Calculated properties

- GaScSeTe2 [R-3m, rhombohedral]: optB88-vdW calculated band gap 0.0 eV
- C15 ZrCr2: OFR2 density of states within about 0.2 eV of the Fermi level 0.660 states/eV per atom
- FeSbS [Pmn21]: WC (remark: doubtful: it includes the strain energy of another functional's geometry) formation energy -0.4 eV/atom
- HfScCu [I4mm]: PET-MAD-S 1.6 (machine-learned potential) bulk modulus 84 GPa
- Cs2PtS2 [Immm, orthorhombic]: GGA-PBEsol formation energy -1.0 eV/atom
- Sr2PtSe [R-3m, rhombohedral]: HSE calculated smallest direct gap 1.891 eV
- Sr2AgAuO4 [C2/m, monoclinic]: r²SCAN calculated band gap 1.0 eV
- CdSiN2 [I-42d], +1.2% biaxial strain in the (001) plane: DFT-LDA energy relative to the unstrained cell 2.288 meV/atom, mean in-plane stress, positive in tension 2.628 GPa
- CaS3 [Aea2, orthorhombic], -2.25% biaxial strain in the (001) plane: GGA-PBEsol lowest optical phonon at the zone centre (negative if imaginary) 45.22 cm⁻¹
- Pb3Zn2HgTe6 [C2/m]: GGA-PBEsol bulk modulus 49 GPa
- SnZrPb2O7 [C2, monoclinic]: r²SCAN hole mass (harmonic mean over directions) 2.078 m_e
- Sr4S2BrCl3 [Cm, monoclinic]: PET-MAD-S 1.6 (machine-learned potential) bulk modulus 20 GPa
- Al4PAsSb2 [R3m, rhombohedral]: HSE lattice constant a 4.151 Å, lattice constant c 40.81 Å, density 3.742 g/cm³, mean distance to the nearest neighbour 2.495 Å, shortest distance from Sb to its first shell of neighbours 2.598 Å, longest distance from Sb to its first shell of neighbours 2.659 Å
- Ca2CuO3 [Immm, orthorhombic]: mTASK density of states within about 0.2 eV of the Fermi level 0.106 states/eV per atom
- Ta2CoAl3 [R-3m, rhombohedral]: MACE-MPA-0 (machine-learned potential) shear modulus (Hill average) 102.9 GPa, Young's modulus (Hill average) 259.2 GPa, elastic constant C11 310.1 GPa, elastic constant C12 110.8 GPa, elastic constant C13 109.9 GPa, elastic constant C33 334.4 GPa
- antiperovskite La3InO, at 0.5 GPa: HSE lowest optical phonon at the zone centre (negative if imaginary) 88.97 cm⁻¹
- delafossite CuAlO2 [R-3m, rhombohedral]: HSE formation energy -2.2 eV/atom
- YbHgSn [P63mc], +1% biaxial strain in the (0001) plane: r²SCAN volume 26 Å³/atom
- SrCd4 [I4/mmm, tetragonal], on the lattice of SrIn4: HSE (remark: without LO-TO splitting) highest zone-center phonon frequency 124 cm-1
- Zn4Sb2IBr [I-4, tetragonal]: GGA-PBEsol bulk modulus 34 GPa
- MgZnSe2 [R3m], +3% biaxial strain in the (0001) plane: optPBE-vdW energy relative to the unstrained cell 12.81 meV/atom, mean in-plane stress, positive in tension 2.634 GPa
- Cu2InScO4 [P2/m], on the lattice of Cu2InAlO4: mBJ calculated band gap 1.9 eV
- GaBP2 [P-4m2, tetragonal], at 2 GPa: LC-ωPBE calculated smallest direct gap 5.975 eV
- KLuS2 [R-3m, rhombohedral]: SOGGA lowest optical phonon at the zone centre (negative if imaginary) 100.3 cm⁻¹
- Y3Au2CuAl3 [P-62m, hexagonal]: GGA-PBEsol elastic constant C33 130.7 GPa, elastic constant C44 74.32 GPa, Poisson's ratio (Hill average) 0.291, longitudinal speed of sound in a polycrystal 4.669 km/s, transverse speed of sound in a polycrystal 2.536 km/s, elastic Debye temperature 311.6 K
- AuCu2SbS4 [I-42m, tetragonal], +1% uniaxial strain along [001]: PET-MAD-S 1.6 (machine-learned potential) (remark: without LO-TO splitting) highest zone-center phonon frequency 318 cm-1
- Co2PtNiAlSi [I212121, orthorhombic], -1.5% biaxial strain in the (100) plane: GGA-PBEsol volume 13 Å³/atom
- MgGeP2 [I-42d], +1% biaxial strain in the (100) plane: GGA-PBEsol lowest optical phonon at the zone centre (negative if imaginary) 99.54 cm⁻¹
- InGa3AlSb5 [R3m, rhombohedral], +2% biaxial strain in the (0001) plane: vdW-DF-cx volume 31 Å³/atom
- ilmenite NiTiO3, +1.5% uniaxial strain along [1-100]: HSE (remark: not the ground state) net magnetic moment 0.4 μB/atom; vs experiment: unstrained NiTiO3 (R-3): saturation moment per atom 0.446 μB (in a saturating field, 1.5 K, pulsed-field magnetisation)
- GaB2N2P [I-4m2, tetragonal], -1.5% biaxial strain in the (110) plane: optB88-vdW calculated band gap 1.0 eV
- MgGa2SeSTe2 [P1, triclinic]: r²SCAN (remark: without LO-TO splitting) highest zone-center phonon frequency 324 cm-1